Simulation summary

DFT (LDA) gives W2MoN3 (Amm2) a DOS near E_F (about ±0.4 eV) of 0.527 states/eV per atom.

DFT-PBE predicts that HfZr5N6 (C2/m) has a formation energy per atom of -1.8 eV atom⁻¹.

r2SCAN+D4 gives KMgSb (P4/nmm) ((110) biaxial strain, ε = -4.5%) a cell volume per atom of 30 A^3/atom. As measured, unstrained KMgSb (P4/nmm) has a volume of 31.65 Å³/atom (diffraction).

DFT-PBEsol predicts that TaNb3As2P2 (Pmm2) (remark: without LO-TO splitting) has a highest Γ-point phonon frequency of 381 cm^-1.